DFT results

We ran HSE06 on conduction electrons in holmium orthoniobate in C2/c, No. 15 and found that its Seebeck coefficient at 900 K and a carrier concentration of 1e+18 cm⁻³ is -805 μV/K, its Seebeck coefficient at 900 K and a carrier concentration of 1e+19 cm⁻³ is -607 μV/K, its Seebeck coefficient at 900 K and a carrier concentration of 1e+20 cm⁻³ is -409 μV/K and its Seebeck coefficient at 900 K and a carrier concentration of 1e+21 cm⁻³ is -215 μV/K.
When Hf3Ge2 (P4/mbm) is measured, the resistivity is 110 μΩ cm (polycrystal, 293 K, four-probe). We ran PBEsol + spin-orbit coupling on the hafnium germanide Hf3Ge2 in P4/mbm, No. 127 and found that its ρa(300 K) is 46 micro-ohm cm and its c-axis resistivity at 300 K is 34 micro-ohm cm.
We ran r²SCAN on NiGaS2 in I212121 (at 300 K) and found that its κL,a is 4.0 W/m·K, its lattice thermal conductivity κl in the b direction is 3.6 W/m·K and its κph ∥ c is 3.8 W/m·K.
When p-type transport in cadmium zinc selenide CdZn7Se8 in F-43m, No. 216 is calculated with PBEsol on HSE06 bands + spin-orbit coupling, the carrier drift mobility (300 K) is 69 cm²/Vs, the weighted mobility (T = 300 K) is 78 cm²/Vs, the D(300 K) is 1.8 cm²/s, the momentum scattering time (300 K) is 28 fs, the relative contribution of the acoustic branches to electrical resistivity (nearest 5%) is 5 and the conductivity mass (300 K) is 0.71 m_e.
When C5H8LiNO4 in P1, No. 1 is calculated with HSE06, the electronic part of the relative permittivity (εel) is 2.48, the n is 1.57, the linear birefringence is 0.087, the normal-incidence reflectance below the band gap is 0.050 and the αe is 12.0 Å³ per formula unit.
When conduction electrons in aluminum rhodium fluoride AlRhF6 in R-3, No. 148 is calculated with HSE06 + spin-orbit coupling, the Seebeck coefficient at 900 K and a carrier concentration of 1e+18 cm⁻³ is -863 μV/K, the Seebeck coefficient at 900 K and a carrier concentration of 1e+19 cm⁻³ is -664 μV/K, the Seebeck coefficient at 900 K and a carrier concentration of 1e+20 cm⁻³ is -466 μV/K and the Seebeck coefficient at 900 K and a carrier concentration of 1e+21 cm⁻³ is -267 μV/K.
When AgMgCr4Se8 in F-43m is calculated with r²SCAN, the Cr–Se nearest-neighbor distance is 2.53 angstrom, the Mg–Se nearest-neighbor distance is 2.55 angstrom and the Ag–Se nearest-neighbor distance is 2.57 angstrom.
We ran HSE06 + spin-orbit coupling on conduction electrons in thallous oxalate in P21/c, No. 14 and found that its Seebeck coefficient at 900 K and a carrier concentration of 1e+18 cm⁻³ is -777 μV/K, its Seebeck coefficient at 900 K and a carrier concentration of 1e+19 cm⁻³ is -578 μV/K, its Seebeck coefficient at 900 K and a carrier concentration of 1e+20 cm⁻³ is -381 μV/K and its Seebeck coefficient at 900 K and a carrier concentration of 1e+21 cm⁻³ is -192 μV/K.
When Zr6GaBi2 intermetallic in P-62m, No. 189 is calculated with r²SCAN, the electron-phonon resistivity at 300 K is 58.0 micro-ohm cm.
When the lanthanum platinum oxide La2Pt2O5 in P42/m, No. 84 is calculated with r²SCAN, the E_hull is 0.0 meV per atom, the E_coh per atom is 6.09 eV/atom, the D_calc is 9.73 g/cm^3 and the heat of formation with spin-orbit effects included is -2.373 eV/atom.
When F8MgSb2 in C2/m, No. 12 is calculated with r²SCAN+rVV10 (remark: has imaginary modes; without LO-TO splitting), the highest phonon wavenumber at q = 0 (without LO–TO splitting) is 570 cm^-1.
We ran r²SCAN on Ru2Al3 intermetallic in I4/mmm, No. 139 and found that its calculated band gap Eg is 0.00 eV.
When conduction electrons in lithium strontium tantalum oxide LiSr3TaO6 in R-3c, No. 167 is calculated with r²SCAN + spin-orbit coupling, the Seebeck coefficient at 900 K and a carrier concentration of 1e+18 cm⁻³ is -750 μV/K, the Seebeck coefficient at 900 K and a carrier concentration of 1e+19 cm⁻³ is -552 μV/K, the Seebeck coefficient at 900 K and a carrier concentration of 1e+20 cm⁻³ is -354 μV/K and the Seebeck coefficient at 900 K and a carrier concentration of 1e+21 cm⁻³ is -156 μV/K.
When Ho2Pd2Pb in P4/mbm is calculated with r²SCAN, the ρa(300 K) is 34 micro-ohm cm and the c-axis resistivity at 300 K is 19 micro-ohm cm.
We ran r²SCAN+rVV10 on CrPS3Se in C2/m, No. 12 (temperature: 300 K) and found that its median phonon mean free path for heat conduction is 74 nm, its median speed of heat-carrying phonons is 2.6 km s⁻¹ and its median relaxation time τ of the heat carriers is 25 ps.
We ran r²SCAN and r²SCAN+rVV10 on silicon ditelluride in I-42d, No. 122 (remark: signs depend on the cell's orientation) and found that its Pockels tensor component r41 is -5.85 pm/V and its Pockels tensor component r63 is -4.80 pm/V.
We ran HSE06 + spin-orbit coupling on conduction electrons in AlCNSi in P3m1, No. 156 and found that its Seebeck coefficient at 300 K and a carrier concentration of 1e+18 cm⁻³ is -507 μV/K, its Seebeck coefficient at 300 K and a carrier concentration of 1e+19 cm⁻³ is -318 μV/K, its Seebeck coefficient at 300 K and a carrier concentration of 1e+20 cm⁻³ is -168 μV/K and its Seebeck coefficient at 300 K and a carrier concentration of 1e+21 cm⁻³ is -54 μV/K.
We ran r²SCAN + spin-orbit coupling on platinum disulphide in R-3m, No. 166 (remark: The undoped crystal's own electrons and holes change the coefficient by 10 μV/K or more up to 10¹⁹ per cm³ at 900 K, and the second set's often at heavier doping and lower temperature too. Those values, of which some even have their sign reversed, hang on the gap, and on giving electrons and holes the same relaxation time. r2SCAN usually makes a gap too narrow. HSE06 gives these bands a gap of 1.55 eV) and found that its σ/τ at zero doping and T = 600 K is 0.0018 ×10¹⁸ per Ω m s and its σ/τ at zero doping and T = 900 K is 0.075 ×10¹⁸ per Ω m s.
When conduction electrons in 4H-germanium in P63/mmc, No. 194 is calculated with r²SCAN + spin-orbit coupling (remark: The undoped crystal's own electrons and holes change the coefficient by 10 μV/K or more up to 10¹⁹ per cm³ at 600 K and up to 10¹⁹ at 900 K, and the second set's often at heavier doping and lower temperature too. Those values hang on the gap, and on giving electrons and holes the same relaxation time. r2SCAN usually makes a gap too narrow. HSE06 gives these bands a gap of 0.53 eV), the max. power factor/τ (T = 300 K) is 24 ×10¹⁰ W/(m K² s), the max. power factor/τ (T = 600 K) is 72 ×10¹⁰ W/(m K² s) and the max. power factor/τ (T = 900 K) is 130 ×10¹⁰ W/(m K² s).
We ran r²SCAN on copper iron diselenide in P-42m, No. 111 and found that its Cu RMS displacement per axis at 0 K is 0.052 angstrom, its Fe RMS displacement per axis at 0 K is 0.047 angstrom and its Se RMS displacement per axis at 0 K is 0.044 angstrom.
We ran r²SCAN + spin-orbit coupling on conduction electrons in selenium monosulfide in P1, No. 1 and found that its Seebeck coefficient at 300 K and a carrier concentration of 1e+18 cm⁻³ is -562 μV/K, its Seebeck coefficient at 300 K and a carrier concentration of 1e+19 cm⁻³ is -365 μV/K, its Seebeck coefficient at 300 K and a carrier concentration of 1e+20 cm⁻³ is -181 μV/K and its Seebeck coefficient at 300 K and a carrier concentration of 1e+21 cm⁻³ is -70 μV/K.
When diselenium pentoxide in P21/c, No. 14 is calculated with r²SCAN+rVV10 and r²SCAN, the position of the strongest Raman peak is 208 cm^-1, the percent area of the most intense Raman band is 16, the scattering efficiency of the strongest Raman-active phonon is 880 ×10⁻⁹ per cm per sr, the differential Raman cross section per unit volume summed over all lines is 5400 ×10⁻⁹ per cm per sr and the average electronic dielectric constant is 3.40.
When MnP-type molybdenum monoarsenide is calculated with r²SCAN, the Mo–As nearest-neighbor distance is 2.54 angstrom.
We ran r²SCAN on YBO2Te in Cmc21 and found that its max. thickness-shear k² is 0.0 %, its largest thin-film piezoelectric coefficient e31,f is 0.05 C/m² and its largest energy harvesting figure of merit e31,f²/ε is 0.05 GPa.